ReCl3 [R-3m]
functional: BLYP
remark: it relaxed far from the starting structure
computed E$_g$: 1.15 eV

LiZnPO4 [Cc]
functional: r²SCAN+rVV10
binding energy per atom relative to free atoms: 4.96 eV atom⁻¹

Ru2CeSi2 [I4/mmm, tetragonal]
functional: HSEsol
remark: in its own antiferromagnetic order
net magnetization: 0.00 Bohr magnetons per atom

hexagonal Y$_5$Sn$_3$ [P6$_3$/mcm, hexagonal]
functional: r²SCAN+D3
heat of formation: -0.90 eV atom⁻¹
observed: formation enthalpy = -582.4 kJ/mol (calorimetry)

3R-silver gallium oxide
functional: HSE06+D3
elastic stiffness c33: 480 GPa
elastic stiffness c44: 10.2 GPa
elastic stiffness c66: 88.2 GPa

spinel tin nitride
functional: optB88-vdW
cell length a: 9.124 Å
observed: a = 9.037 Å (powder, neutron diffraction)

monoclinic Pb$_3$BiV$_3$O$_{12}$ [Cc, monoclinic]
functional: optB88-vdW
heat of formation: -2.14 eV atom⁻¹

ilmenite iron(II) titanate
functional: LAK, under hydrostatic pressure
compression modulus: 195 GPa
observed: bulk modulus = 177 GPa (high-pressure X-ray diffraction)

monoclinic Ca$_5$(BO$_3$)$_3$F [Cm, monoclinic]
functional: r²SCAN+D4
heat of formation: -3.26 eV atom⁻¹

iseite (Mn$_2$Mo$_3$O$_8$)
functional: r²SCAN0
computed E$_g$: 3.65 eV

Y2Mo4O15 [P21/c]
functional: vdW-DF-cx
heat of formation: -2.48 eV atom⁻¹

rock-salt vanadium monoxide
functional: B3LYP
θ$_{Debye}$: 642 K
observed: Debye temperature = 614 K

B1 zirconium carbide
functional: PBE+D3
heat of formation: -0.92 eV atom⁻¹
observed: formation enthalpy = -196.65 kJ/mol (298 K)

NaNO2 [Imm2]
functional: r²SCAN, harmonic
remark: without LO-TO splitting
ω$_{max}$(Γ): 1367 cm^-1
observed: highest zone-centre phonon = 1327 cm⁻¹ (powder, Raman)

K3B6O10Br [R3m]
functional: rVV10
cell length a: 10.178 Å
unit cell dimension c: 8.833 Å
observed: a = 10.115, c = 8.859 Å (single crystal)

orthorhombic NdGaO$_3$ (neodymium gallate) [Pnma, orthorhombic]
functional: SCAN
remark: without LO-TO splitting
ω$_{max}$(Γ): 694 cm^-1

monoclinic perovskite bismuth manganite [C2/c, monoclinic]
functional: rVV10
remark: the same as without the splitting, since it is a metal in rVV10
highest Γ phonon frequency (with NAC): 506 cm^-1

NiCO3 [R-3c]
functional: B3LYP
computed E$_g$: 5.14 eV

LiGaS2 [Pna21], on the r2SCAN structure
functional: r²SCAN0
computed E$_g$: 5.26 eV
observed: band gap = 3.93 eV (300 K, optical absorption)

rock-salt lithium hydride
functional: vdW-DF3-opt2
longitudinal sound velocity: 10.6 km s⁻¹
v$_T$: 7.28 km s⁻¹
θ$_{Debye}$: 1179 K
observed: longitudinal speed of sound = 10.05 km/s (polycrystal, 298 K, 7Li isotope, ultrasound), transverse speed of sound = 6.75 km/s (polycrystal, 298 K, 7Li isotope, ultrasound), Debye temperature = 1190 K (calorimetric, 7LiH, low-temperature value)

tetragonal V$_5$Ge$_3$ [I4/mcm, tetragonal]
functional: r²SCAN+rVV10
binding energy per atom relative to free atoms: 5.05 eV atom⁻¹

α-potassium bifluoride [I4/mcm, tetragonal]
functional: B3LYP
computed minimum vertical gap between the valence and conduction bands: 9.31 eV

rock-salt chromium nitride
functional: DFT-HSE06
remark: in its own antiferromagnetic order
net magnetization: 0.00 Bohr magnetons per atom

monoclinic CdP$_4$ (cadmium tetraphosphide) [P2$_1$/c, monoclinic]
functional: r²SCAN+rVV10
computed E$_g$: 0.51 eV
observed: band gap = 1.15 eV (monoclinic, polycrystal, thermal gap from electrical measurements, resistivity and Hall constant)